Simulation summary

Compound, Symmetry, System, Method, Remark, Result, measured
Ta2Nb2Ir5, "Immm, No. 71", -, SCAN+rVV10, -, density of states within about 0.2 eV of the Fermi level 0.495 states/eV per atom, -
NiAgCu2, "P2/m, No. 10", -, SOGGA, -, density of states within about 0.2 eV of the Fermi level 0.517 states/eV per atom; mean Fermi velocity 5.040 10⁵ m/s, -
CeZnIn, P63/mmc, +2.25% biaxial strain in the (11-20) plane, r2SCAN meta-GGA, doubtful: it relaxed to a cell whose proportions differ from the given one's by over 8%, "density of states within about 0.2 eV of the Fermi level 2.530 states/eV per atom; spin polarisation near the Fermi level 82.51 %; largest spin moment on one atom 0.838 μB; energy relative to the unstrained cell 8.146 meV/atom; mean in-plane stress, positive in tension 2.553 GPa", -
Zr3AlS, "Cmcm, No. 63", -, r2SCAN+SOC, -, density of states within about 0.2 eV of the Fermi level 0.666 states/eV per atom, -
IrNi3Ge2Si2, "Pm, No. 6", uniaxial [001] strain of -1.2%, DFT (PBEsol), -, "density of states within about 0.2 eV of the Fermi level 0.292 states/eV per atom; energy relative to the unstrained cell 0.944 meV/atom; uniaxial stress, positive in tension -1.898 GPa", -
LaIr2Zn2, "I4/mmm, No. 139", -, r2SCAN meta-GGA, -, density of states within about 0.2 eV of the Fermi level 0.498 states/eV per atom, -
MnPt3, P4/mmm, -, rSCAN, not the ground state, density of states within about 0.2 eV of the Fermi level 0.913 states/eV per atom; mean Fermi velocity 4.368 10⁵ m/s; spin polarisation near the Fermi level 33.62 %; largest spin moment on one atom 3.977 μB, "MnPt3 (Cu3Au type, Pm-3m): ordered moment = 3.64 μB (for Mn, ordered state)"
Hf3Nb3Pt2, "Pmm2, No. 25", uniaxial [010] strain of -1.5%, rev-vdW-DF2, -, density of states within about 0.2 eV of the Fermi level 0.649 states/eV per atom, -
La2ZnSb4, "P-4m2, No. 115", -, MS0, -, density of states within about 0.2 eV of the Fermi level 0.356 states/eV per atom, -
Heusler ZrRu2Sn, -, -, WC, -, density of states within about 0.2 eV of the Fermi level 0.121 states/eV per atom, -
ScPtAgAl, F-43m, -, HSE06 hybrid DFT, -, density of states within about 0.2 eV of the Fermi level 0.379 states/eV per atom; mean Fermi velocity 7.100 10⁵ m/s; shear modulus (Hill average) 30.86 GPa; Young's modulus (Hill average) 85.98 GPa; elastic constant C11 164.1 GPa; elastic constant C12 118.8 GPa, -
Ti2SnS3Se3, "P3m1, No. 156", "[1-100] axis strained by -1.5%, remaining dimensions unchanged", rev-vdW-DF2, -, "density of states within about 0.2 eV of the Fermi level 0.205 states/eV per atom; energy relative to the unstrained cell 2.121 meV/atom; uniaxial stress, positive in tension -1.865 GPa", -
Ca2Pd6Ga, "C2/m, No. 12", -, HISS, -, density of states within about 0.2 eV of the Fermi level 0.227 states/eV per atom, -
Mg2SnHg2Se5, "R3m, No. 160", -, DFT (PBEsol), -, density of states within about 0.2 eV of the Fermi level 0.153 states/eV per atom, -
CuGaF4, "P-43m, No. 215", under an applied pressure of 4 GPa, SCAN, -, density of states within about 0.2 eV of the Fermi level 1.216 states/eV per atom, -
Sc5AgAu4, P4/mmm, -, DFT-LDA, doubtful, density of states within about 0.2 eV of the Fermi level 0.838 states/eV per atom, -
BaMn2As2, I4/mmm, -, DFT (PBEsol), -, density of states within about 0.2 eV of the Fermi level 0.215 states/eV per atom; largest spin moment on one atom 3.204 μB, "ordered moment = 3.9 μB (ThCr2Si2 type, for Mn)"
ScNbMnFe, P42/mmc, +4.5% biaxial strain in the (001) plane, AM05, -, "density of states within about 0.2 eV of the Fermi level 0.952 states/eV per atom; spin polarisation near the Fermi level -52.36 %; largest spin moment on one atom 0.634 μB; energy relative to the unstrained cell 55.92 meV/atom; mean in-plane stress, positive in tension 13.40 GPa", -
ZrTaCoSi2, "I-4m2, No. 119", -, DFT (PBEsol), -, density of states within about 0.2 eV of the Fermi level 0.718 states/eV per atom; spin polarisation near the Fermi level -1.00 %; shear modulus (Hill average) 52.99 GPa; Young's modulus (Hill average) 144.3 GPa; elastic constant C11 223.8 GPa; elastic constant C12 152.7 GPa, -
VNbS2Se2, "P-3m1, No. 164", -, r2SCAN meta-GGA, -, density of states within about 0.2 eV of the Fermi level 0.539 states/eV per atom; spin polarisation near the Fermi level 37.51 %; largest spin moment on one atom 1.280 μB, -
Cd3ZnS3Se, "P4/mmm, No. 123", -, WC, -, density of states within about 0.2 eV of the Fermi level 0.202 states/eV per atom, -
MnZn2, "P4/mmm, No. 123", -, r2SCAN meta-GGA, not the ground state, density of states within about 0.2 eV of the Fermi level 0.484 states/eV per atom; mean Fermi velocity 6.710 10⁵ m/s; spin polarisation near the Fermi level -33.26 %; largest spin moment on one atom 3.580 μB, -
Fe3Pd4, "C2/m, No. 12", -, DFT (PBEsol), -, density of states within about 0.2 eV of the Fermi level 0.860 states/eV per atom; spin polarisation near the Fermi level -65.13 %; shear modulus (Hill average) 53.18 GPa; Young's modulus (Hill average) 146.1 GPa; largest spin moment on one atom 2.953 μB; Poisson's ratio (Hill average) 0.373, -
CaPdCu, "Imma, No. 74", -, HISS, -, density of states within about 0.2 eV of the Fermi level 0.239 states/eV per atom, -
PtNi, Pmmn, -, DFT-LDA, -, density of states within about 0.2 eV of the Fermi level 1.612 states/eV per atom; mean Fermi velocity 2.451 10⁵ m/s; spin polarisation near the Fermi level -51.10 %; largest spin moment on one atom 0.730 μB, "Ni0.5Pt0.5 (alloy, Fm-3m): ordered moment = 0.28 μB (for Ni, magnetic diffuse neutron scattering)"
ZrHg2Sb, I-4m2, -, MS-PBEl, -, density of states within about 0.2 eV of the Fermi level 0.481 states/eV per atom; mean Fermi velocity 4.862 10⁵ m/s, -
Pd2CoSn4, "C2/m, No. 12", "(001) biaxial strain, ε = +1.5%", r2SCAN meta-GGA, -, "density of states within about 0.2 eV of the Fermi level 0.440 states/eV per atom; energy relative to the unstrained cell 2.960 meV/atom; mean in-plane stress, positive in tension 1.520 GPa", -
MgPd4Ag4, "I4/mmm, No. 139", "(110) biaxial strain, ε = -1.5%", DFT (PBEsol), -, "density of states within about 0.2 eV of the Fermi level 0.364 states/eV per atom; energy relative to the unstrained cell 3.156 meV/atom; mean in-plane stress, positive in tension -2.317 GPa", -
cubic perovskite strontium ferrate(IV), -, -, WC, -, density of states within about 0.2 eV of the Fermi level 0.231 states/eV per atom; spin polarisation near the Fermi level -28.41 %; largest spin moment on one atom 2.752 μB, "ordered moment = 2.7 μB (perovskite, for Fe, 77 K, helical spin structure)"
Ce2O2Cl5, "Cmmm, No. 65", "(010) biaxial strain, ε = -1.5%", HSE06 hybrid DFT, doubtful, density of states within about 0.2 eV of the Fermi level 0.399 states/eV per atom, -
Zr3In2Ga, "P4/mmm, No. 123", "[100] axis strained by -2.25%, remaining dimensions unchanged", optB86b-vdW, -, density of states within about 0.2 eV of the Fermi level 0.736 states/eV per atom, -
Mn2Pt5Co, "P3m1, No. 156", -, DFT (PBEsol), -, density of states within about 0.2 eV of the Fermi level 1.239 states/eV per atom; spin polarisation near the Fermi level 21.28 %; largest spin moment on one atom 3.529 μB, -